Simulation summary

Crystal	Symmetry	System	Theory	Remark	Result	lab value
Zn6S2Se3Te	Pm, no. 6	-	rSCAN	-	harmonic mean of the directional hole effective masses 0.341 m0	-
CaIr2In7	I4/mmm, no. 139	-	rev-vdW-DF2	doubtful: it includes the strain energy of another functional's geometry	formation energy from the elements -0.19 eV/atom	-
Pb6SSe4Te	P3m1	-	PET-OMat-S (machine-learned potential)	-	arithmetic mean of the Voigt and Reuss shear moduli 22.41 GPa; VRH Young's modulus 57.34 GPa; single-crystal elastic constant C11 71.42 GPa; single-crystal elastic constant C12 24.07 GPa; single-crystal elastic constant C13 34.47 GPa; single-crystal elastic constant C33 60.73 GPa	-
Ti7In4	R-3m, no. 166	-	BEEF-vdW	doubtful	highest spin magnetic moment among all atomic sites 0.526 μB	-
HfPtSe2Te2	P-3m1, no. 164	-	rev-vdW-DF2	-	electronic density of states near the Fermi level (within about 0.2 eV) 0.224 states/eV per atom	-
VWS3Se	P3m1, no. 156	at 2 GPa	rVV10	-	electronic density of states near the Fermi level (within about 0.4 eV) 0.286 states/eV per atom; degree of spin polarisation around EF -33.52 %; highest spin magnetic moment among all atomic sites 0.768 μB	-
SrRuTeO6	P312, no. 149	-2.25% biaxial strain in the (0001) plane, other dimensions held	DFT-r2SCAN	-	magnetic moment 0.22 μB/atom	-
BaVAsO6	P-31c, no. 163	-	LDA+U	doubtful: it includes the strain energy of another functional's geometry	E − E(P312 ordering) -0.041 meV per atom	-
Ba2Mn2O5	P4/mmm, no. 123	-	DFT-r2SCAN	not the ground state	formation energy from the elements -2.51 eV/atom	-
MgZnC	P-43m	-	vdW-DF3-opt1	-	V/N 12.1 Å3/atom	-
Mg4Au3Ga	R-3m, no. 166	-	SevenNet-l3i5 (machine-learned potential)	-	V/N 18.4 Å3/atom	-
WMo	Fd-3m, no. 227	-	DFT-PBEsol	-	B0 302 GPa	-
wurtzite MgTe	P63mc, no. 186	-	DFT-r2SCAN	-	lowest zone-centre optic mode frequency (negative when imaginary) 41.70 cm^-1	-
gahnite (ZnAl2O4)	-	+2.4% biaxial strain in the (111) plane	GLLB-SC	-	computed VBM–CBM gap 6.12 eV	-
Ag8CuSn3	P3m1, no. 156	at 2 GPa	DFT-r2SCAN	-	computed VBM–CBM gap 0.00 eV	-
Sr2LaTaO6	R-3, no. 148	-	SevenNet-0 (machine-learned potential)	-	formation energy from the elements -3.13 eV/atom	-
BaHgSn	P63/mmc	-	SevenNet-0 (machine-learned potential)	-	formation energy from the elements -0.63 eV/atom	-
NaCuCoTeSe	P3m1, no. 156	on the lattice of NaCuMnTeSe	DFT-r2SCAN	-	electronic density of states near the Fermi level (within about 0.4 eV) 0.351 states/eV per atom; degree of spin polarisation around EF -40.23 %; highest spin magnetic moment among all atomic sites 2.330 μB	-
CdAs2	I4122	-	DFT-HSE06	-	V/N 25.4 Å3/atom	-
Nb4VC4	I4/m, no. 87	-	DFT-r2SCAN	-	mass density 7.289 g cm⁻³; mean nearest-neighbor separation 2.092 Å; lattice parameter a 6.915 Å; c lattice constant 4.484 Å; mean bond length between the V site and its 4 nearest neighbours 2.118 Å	-
alpha-PbO2	Pbcn, no. 60	at 4 GPa	DFT-HSE06	-	computed VBM–CBM gap 0.37 eV	PbO2 (β, P42/mnm) at ambient pressure: optical gap 1.7 eV
SbOCl	P4/nmm	-	GAM	-	V/N 19.7 Å3/atom	SbOCl (P21/c): volume 22.66 Å³/atom (diffraction)
Ni3Si	Fm-3m, no. 225	on the lattice of Fe3Si	r2SCAN+rVV10	-	computed VBM–CBM gap 0.00 eV	unstrained Ni3Si (Pm-3m): band gap 0 eV (metallic, no gap)
InGa6As5Bi2	Imm2, no. 44	+2.25% biaxial strain in the (001) plane	PET-MAD-S 1.6 (machine-learned potential)	-	E_strain 6.900 meV per atom; average of the two in-plane principal stresses (tension taken as positive) 1.863 GPa	-